1. alpha-tin selenide: GGA-PBE formation enthalpy -0.44 eV/atom; vs expt.: formation enthalpy -21.7 kcal/mol, or -0.471 eV/atom (298 K, hot-zone calorimetry)
2. tetragonal manganese sulfide (MnS) (space group I4/mmm): r2SCAN meta-GGA cell volume per atom 27.4 Å3/atom; vs expt.: MnS (F-43m): volume 21.95 Å³/atom (diffraction)
3. monoclinic sodium palladium oxide (Na2PdO3) (space group C2/m): HSE06+D3 cell volume per atom 10.5 Å3/atom
4. EuPdH2 (space group P4/mmm): r2SCAN meta-GGA formation enthalpy -0.61 eV/atom
5. monoclinic sodium cadmium iridium oxide (Na3Cd2IrO6) (space group C2/m): r2SCAN meta-GGA magnetic moment 0.00 μB/atom
6. orthorhombic NdSeCl (space group Pnma): GGA-PBE (remark: 4f moments left out) magnetic moment 0.00 μB/atom
7. double half-Heusler Ti2FeNiSb2: GGA-PBE calculated minimum direct band gap 0.97 eV
8. V4WGaC4 (space group P-6m2), no spin: r2SCAN meta-GGA bulk elastic modulus 259 GPa
9. Cs2BaVBr6 (space group P21/c): GGA-PBE magnetic moment 0.00 μB/atom
10. orthorhombic lutetium cobalt beryllium silicide (LuCoBeSi) (space group Cmcm): r2SCAN meta-GGA formation enthalpy -0.43 eV/atom
11. rhombohedral potassium dichloroargentate (KAgCl2) (space group R-3m): r2SCAN+rVV10 magnetic moment 0.00 μB/atom
12. Li2TeCl6 (space group P-31m): r2SCAN meta-GGA Bader charge on Cl -0.62 e
13. tetragonal Tl5Te2Cl (space group I4/mcm): r2SCAN meta-GGA magnetic moment 0.00 μB/atom
14. triclinic Sr2Sc2B2O5(BO3)2 (space group P-1): HSE06 hybrid DFT calculated VBM–CBM gap 6.47 eV
15. KSc2InSe4 (space group P2/m), gap: HSE06, wavelength: 589, thickness: 500: r2SCAN meta-GGA calculated EP at the smallest direct gap 0.37 eV
16. cubic nickel telluride (Ni3Te4) (space group Fd-3m): GGA-PBE theoretical density 7.37 g/cc, energy above the lowest-energy combination of other phases -7 meV/atom, crystal binding energy relative to isolated atoms 3.62 eV/atom, D(EF) 0.69 per eV per atom
17. Co2SiO4 (space group Fd-3m): r2SCAN+U calculated minimum direct band gap 2.70 eV
18. trigonal ordered LiMg0.5Cd0.5Zr (space group P3m1): r2SCAN meta-GGA cell volume per atom 22.3 Å3/atom
19. tetragonal CuSb2Xe4F20 (space group I-4): r2SCAN+rVV10 calculated VBM–CBM gap 1.45 eV
20. tetragonal calcium silver fluoride (CaAgF4) (space group I4/mcm): HSE06 hybrid DFT calculated minimum direct band gap 3.22 eV
21. rhombohedral lithium tungsten oxide (LiWO3) (space group R3c): r2SCAN meta-GGA cell volume per atom 10.4 Å3/atom
22. La4O4Se3 (space group C2/m): r2SCAN+D4 cell volume per atom 20.9 Å3/atom; vs expt.: La4O4Se3 (Amm2): volume 21.02 Å³/atom (298 K, diffraction)
23. tetragonal lanthanum actinium nickel oxide (LaAcNiO4) (space group I4mm): r2SCAN+U+rVV10 max. atomic moment 1.60 μ_B, magnetization 0.00 T, energy advantage of parallel spin alignment over the best alternative arrangement -129 meV per magnetic atom
24. rhombohedral BeSc2CS2 (space group R3m): r2SCAN+rVV10 theoretical density 3.19 g/cc, crystal binding energy relative to isolated atoms 5.71 eV/atom